Computed values

compound; symmetry; system; expt.; method; remark; result
Ag2AsGaO4; P-3m1; on the lattice of Ag2InGaO4; -; HSE06; -; calculated band gap 1.2 eV
SiP; R3m; on the lattice of GeP; -; rVV10; -; lowest optical phonon at the zone centre (negative if imaginary) 104.5 cm⁻¹
lithium rhodium oxide (Li3RhO4); Cmmm; -; -; SevenNet-l3i5 (machine-learned potential); not the ground state; "shear modulus (Hill average) 37.92 GPa; Young's modulus (Hill average) 100.6 GPa; Poisson's ratio (Hill average) 0.326; longitudinal speed of sound in a polycrystal 5.821 km/s; transverse speed of sound in a polycrystal 2.957 km/s; elastic Debye temperature 474.6 K"
ordered Cd0.5Zn0.5S; R3m; -0.8% uniaxial strain along [0001]; -; r2SCAN; -; mean transverse strain 0.252 %
zirconium telluride (Zr5Te); C2/m; -; -; PBEsol; -; volume 22 Å³ per atom
AlSBr; Pmn2_1; -; -; HSE06+D3; -; calculated smallest direct gap 3.904 eV
ordered K0.5Na0.5InSi; P4mm; -; -; PET-OMat-S (machine-learned potential); -; "elastic constant C44 10.51 GPa; Poisson's ratio (Hill average) 0.301; longitudinal speed of sound in a polycrystal 3.468 km/s; transverse speed of sound in a polycrystal 1.849 km/s; elastic Debye temperature 203.1 K"
Y2SSe2; R-3m; -; -; r²SCAN+D3(BJ); -; hole mass (harmonic mean over directions) 0.995 m_e
copper aluminum telluride (CuAlTe2); I-42d; -1.6% biaxial strain in the (001) plane; -; r2SCAN; without LO-TO splitting; highest zone-center phonon frequency 329 cm⁻¹
ZnGaAsS; R3m; +0.75% biaxial strain in the (0001) plane; -; DD-RSH-CAM; -; calculated band gap 2.0 eV
Fr5CuO2Te; P4/mmm; -1% biaxial strain in the (110) plane; -; HSE06; -; "lattice constant a 6.109 Å; lattice constant c 9.622 Å; density 6.189 g/cm³; mean distance to the nearest neighbour 2.750 Å; shortest distance from Cu to its first shell of neighbours 1.796 Å; longest distance from Cu to its first shell of neighbours 1.796 Å"
Ti2CSi; P6_3/mmc; -; -; PBEsol; -; volume 13 Å³ per atom
Cu2O; Pn-3m; +1.5% uniaxial strain along [110]; unstrained Cu2O (Pn-3m): volume 12.97 Å³/atom (diffraction); MS0; -; volume 13 Å³ per atom
Y2CoNiIn4 intermetallic; Amm2; -; -; PET-OMat-S (machine-learned potential); -; volume 21 Å³ per atom
palladium aluminum antimonide (PdAlSb); F-43m; -; -; PBEsol; -; volume 20 Å³ per atom
nickel indium antimonide (Ni2InSb); P-6m2; -; -; r²SCAN+rVV10; -; formation energy -0.2 eV per atom
MgHgO2; R-3m; -; -; PBEsol; -; volume 13 Å³ per atom
SrCu2SiSe2Te2; C2; -; -; r2SCAN; -; mean electron effective mass 0.43 electron masses
ordered Sn0.25Ge0.75O2; R-3; -; -; HISS; -; calculated band gap 4.6 eV
TaNb3Au6; Amm2; -; -; PET-OMAD-S (machine-learned potential); -; "transverse speed of sound in a polycrystal 1.845 km/s; elastic Debye temperature 240.8 K"
CrMn2Ru intermetallic; Fm-3m; -; -; OFR2; doubtful; net magnetic moment 1.0 μB per atom
Nb2W; P-3m1; -; -; PBEsol; -; volume 17 Å³ per atom
wurtzite ZnS; -; at 2 GPa; "ZnS (wurtzite 2H, P63mc) at ambient pressure: density 4.09 g/cm³ (X-ray density); ZnS (wurtzite, P63mc) at ambient pressure: a = 3.82, c = 6.238 Å"; r2SCAN; -; "lattice constant a 3.775 Å; lattice constant c 6.196 Å; density 4.233 g/cm³; mean distance to the nearest neighbour 2.315 Å; shortest distance from S to its first shell of neighbours 2.315 Å; longest distance from S to its first shell of neighbours 2.318 Å"
bismuth gallium oxide (BiGaO3); Pcca; +1.5% biaxial strain in the (010) plane; -; PBEsol; -; volume 14 Å³ per atom
AgInSn intermetallic; Ima2; -; -; r2SCAN; -; density of states within about 0.2 eV of the Fermi level 0.395 states/eV per atom
PdNi2Al intermetallic; P4/mmm; -; -; WC; -; net magnetic moment 0.1 μB per atom
ordered K0.5Na0.5CuBr2; I222; -; -; vdW-DF3-opt2; -; formation energy -1.1 eV per atom
yttrium gold telluride (YAuTe2); R-3m; -; -; r2SCAN; -; mean electron effective mass 0.28 electron masses
MnPd2In; Fm-3m; at 2.5 GPa; -; r2SCAN; without LO-TO splitting; highest zone-center phonon frequency 191 cm⁻¹
Na2CdGeSe2S2; C2; -; -; PBEsol; -; "hole mass (harmonic mean over directions) 0.790 m_e; shear modulus (Hill average) 11.56 GPa; Young's modulus (Hill average) 30.57 GPa; highest zone-centre vibration of the computed cell 368.2 cm⁻¹; energy of mixing from Na2CdGeSe4 and Na2CdGeS4 in the I-42m structure 3.751 meV/atom; Poisson's ratio (Hill average) 0.323"
Pd2PtSn intermetallic; P4/mmm; -; -; HSE06; without LO-TO splitting; highest zone-center phonon frequency 199 cm⁻¹
TiNbMoZn; P4mm; -; -; LDA; -; formation energy -0.2 eV per atom